Formula; Symmetry; Case; Method; Remark; Bulk modulus B [GPa]; experiment
Rb2TaCl6; Fm-3m; -; DFT (r2SCAN); -; 15; -
elemental chromium (Cr); Im-3m; -; DFT-PBE; -; 260; bulk modulus = 162 GPa (bcc, 298 K, from elastic constants)
ordered ScGa0.5Al0.5O3; R3; -; DFT-PBEsol; -; 205; -
elemental rhodium (Rh); Fm-3m; -; MACE-MPA-0 (machine-learned potential); -; 298; bulk modulus = 270.4 GPa (298 K, isothermal)
MgNi4S6; R-3; -; MACE-MPA-0 (machine-learned potential); -; 98; -
ordered Mg0.75Zn0.25O; P4/mmm; -; r2SCAN+rVV10; -; 176; -
ThAu2; P6/mmm; at 3 GPa; DFT-PBEsol; -; 137; -
MgGeN2; P3m1; -; RPBE; -; 111; -
ordered CdS0.5Se0.5; P4/mmm; -; DFT (r2SCAN); -; 76; -
1T-VCl2; P-3m1; -; PET-OMat-S+D3(BJ) (machine-learned potential); not the ground state; 19; bulk modulus = 22.5 GPa
Sr2Fe2O5; P4/mmm; -; SevenNet-l3i5 (machine-learned potential); -; 114; -
anatase HfO2; I41/amd; -; MACE-MPA-0 (machine-learned potential); -; 165; HfO2 (PbCl2 type, Pnma): bulk modulus = 340 GPa
GeSb7; R3m; -; DFT-PBE; -; 32; -
WVC2; Pmm2; -; PET-OMat-S (machine-learned potential); -; 337; -
w-aluminium nitride; -; at 10 GPa; LAK; -; 246; AlN (wurtzite, P63mc) at ambient pressure: bulk modulus = 210 GPa (300 K, adiabatic, derived from single-crystal stiffnesses)
ordered AlP0.5As0.5; R3m; -; PET-OMat-S+D3(BJ) (machine-learned potential); -; 81; -
ScGe2SbS5; P3m1; -; DFT (LDA); -; 57; -
Cu2InAlO4; P-3m1; -; r2SCAN+D3(BJ); -; 161; -
α-Sn; Fd-3m; -; rev-vdW-DF2; -; 33; bulk modulus = 42.5 GPa (semiconducting form)
ordered Cd0.5Hg0.5Cl2; C2/m; -; PBE+D3(BJ); -; 20; -
MnCoPtNi; Pmmm; -; PET-OMat-S (machine-learned potential); -; 119; -
hexagonal tungstia; P6/mmm; -; DFT-PBE; -; 181; WO3 (P21/c): bulk modulus = 27 GPa
SnZrO3; Pm-3m; on the lattice of PbZrO3; DFT-PBEsol; -; 165; -
GaAl5PAs5; Cm; -; GFN1-xTB (tight binding); -; 66; -
InGa5As3Sb3; Cm; -; SevenNet-0 (machine-learned potential); -; 44; -
SnGeSb2Te5; P1; P1 order with 56% unlike pairs; SevenNet-l3i5 (machine-learned potential); -; 21; -
NbAs; I41md; -; SevenNet-l3i5 (machine-learned potential); -; 178; bulk modulus = 179.6 GPa (tetragonal, powder, 300 K, high-pressure XRD)
Pb2TiNbO6; P4/mmm; -; SevenNet-l3i5 (machine-learned potential); -; 161; -
V5NbC3N3; P3m1; -; MACE-MPA-0 (machine-learned potential); -; 305; -
Nb6AlIn; Pm-3; -; PET-OMat-S (machine-learned potential); -; 142; -
La2BiInO6; P-6m2; -; MACE-MPA-0 (machine-learned potential); -; 111; -
rock salt indium mononitride; Fm-3m; -; DFT-PBEsol; -; 180; bulk modulus = 163 GPa (rock-salt, high-pressure phase, zero-pressure value, energy-dispersive XRD)